Computed values

Hf2Pb3C3Sn2 in R3m, rhombohedral, at 6 GPa
functional: PBE
mean atomic volume: 21 Å³/atom

bct Sn in I4/mmm, +1.2% biaxial strain in the (110) plane
functional: r2SCAN
mean atomic volume: 28 Å³/atom
experiment: unstrained Sn (I4/mmm): volume = 29.51 Å³/atom (diffraction)

Er-Ni-Sn compound Er2Ni2Sn in P4/mbm, tetragonal
functional: PBE
mean atomic volume: 19 Å³/atom

ordered PtGe0.25Si0.75 in Cmc21, orthorhombic, +1% biaxial strain in the (001) plane
functional: PBEsol
mean atomic volume: 15 Å³/atom

ordered Si0.5Ge0.5 in C2/c, monoclinic
functional: PET-OMAD-S (machine-learned potential)
mean atomic volume: 19 Å³/atom

Na2IrO3 in C2/m
functional: PBE
mean atomic volume: 12 Å³/atom

AlB2P2As in P3m1, trigonal
functional: r2SCAN
mean atomic volume: 15 Å³/atom

InN (indium nitride) in P-6m2, hexagonal
functional: AM05
mean atomic volume: 13 Å³/atom
experiment: InN (P63mc): volume = 15.39 Å³/atom (diffraction)

ordered Ge0.6Si0.4 in R3m, rhombohedral, -2.4% biaxial strain in the (0001) plane
functional: PBE
mean atomic volume: 21 Å³/atom

MoSn3S8 in R-3m
functional: PBE
mean atomic volume: 24 Å³/atom

CoZnTe2 in P3m1, +1.5% biaxial strain in the (11-20) plane
functional: MACE-MPA-0 (machine-learned potential)
mean atomic volume: 27 Å³/atom

ordered Ga0.25Al0.75As in R3m, rhombohedral
functional: LDA
mean atomic volume: 23 Å³/atom

Pd-Au-Sn compound Pd5AuSn2 in Amm2, orthorhombic
functional: PBEsol
mean atomic volume: 16 Å³/atom

Fe3NiB2 in Cmcm, +2% biaxial strain in the (001) plane
functional: r2SCAN
mean atomic volume: 9 Å³/atom

Mn-Ni compound MnNi in Amm2, orthorhombic, +1% uniaxial strain along [010]
functional: optB88-vdW
mean atomic volume: 11 Å³/atom
experiment: unstrained MnNi (P4/mmm): volume = 11.89 Å³/atom (diffraction)

PdBi2S6 in C2/m
functional: rev-vdW-DF2
mean atomic volume: 24 Å³/atom

ordered Hf0.2Zr0.4Ti0.4N in I4/mmm, tetragonal, -1.2% biaxial strain in the (110) plane
functional: PBE
mean atomic volume: 11 Å³/atom

Ni-Fe compound NiFe in C2/m, monoclinic, +3% uniaxial strain along [010]
functional: MEAM (force field)
mean atomic volume: 12 Å³/atom
experiment: unstrained NiFe (P4/mmm): volume = 11.49 Å³/atom (diffraction)

ordered Hf0.25Zr0.75N in C2/m, monoclinic, +2.4% uniaxial strain along [010]
functional: PBEsol
mean atomic volume: 12 Å³/atom

MoSiC2 in P-4m2, tetragonal, +1% biaxial strain in the (001) plane
functional: PBE
mean atomic volume: 12 Å³/atom

Ti-Ta-Al compound TiTaAl6 in P4/mmm, tetragonal
functional: PBE
mean atomic volume: 16 Å³/atom

ordered Sn0.5Ge0.25Si0.25 in R3m, rhombohedral
functional: rSCAN
mean atomic volume: 28 Å³/atom

WSTe in Pm, monoclinic
functional: rev-vdW-DF2
mean atomic volume: 22 Å³/atom

Ba2TiTaO6 (barium titanium tantalum oxide) in P4/mmm, tetragonal, -1% biaxial strain in the (001) plane
functional: MACE-MPA-0 (machine-learned potential)
mean atomic volume: 14 Å³/atom

PdCoB in Fmmm
functional: SCAN
remark: doubtful
mean atomic volume: 10 Å³/atom

Ba2TiSnO6 (barium titanium tin oxide) in P4/mmm, tetragonal
functional: PBEsol
mean atomic volume: 13 Å³/atom

eta-Zr4Ru2N, at 4 GPa
functional: PET-OMat-S+D3(BJ) (machine-learned potential)
mean atomic volume: 16 Å³/atom

antifluorite Li2S in Fm-3m, cubic, +1.2% biaxial strain in the (110) plane
functional: r2SCAN
mean atomic volume: 16 Å³/atom
experiment: unstrained Li2S (Fm-3m): volume = 15.62 Å³/atom (diffraction)

hexagonal CdTe
functional: PBEsol
mean atomic volume: 34 Å³/atom
experiment: CdTe (F-43m): volume = 34.01 Å³/atom (diffraction)

ordered CdS0.5Se0.375Te0.125 in Pm, monoclinic, -1% uniaxial strain along [001]
functional: MACE-MPA-0+D3(BJ) (machine-learned potential)
mean atomic volume: 28 Å³/atom

A15 V3Sb in Pm-3n
functional: PET-OMat-S (machine-learned potential)
mean atomic volume: 15 Å³/atom
experiment: volume = 14.71 Å³/atom (diffraction)

ordered InGa0.5Al0.5Se3 in P-6m2, hexagonal
functional: SevenNet-l3i5 (machine-learned potential)
mean atomic volume: 26 Å³/atom